Calculated properties

We ran r2SCAN+rVV10 on Ta5VCoSb (space group Pmm2) and found that its atomic volume is 16.7 Å³/atom.
When V3Si4Ge2 (space group C2) is calculated with r2SCAN meta-GGA, the atomic volume is 13.1 Å³/atom.
When V5Te2 (space group I4/mmm) is calculated with r2SCAN+D3(BJ), the atomic volume is 17.1 Å³/atom.
In experiments on Hg (R-3m), the volume is 23.35 Å³/atom (diffraction). When α-Hg (space group R-3m) is calculated with r2SCAN meta-GGA (remark: doubtful: it relaxed to a cell whose proportions differ from the given one's by over 8%), the atomic volume is 27.2 Å³/atom.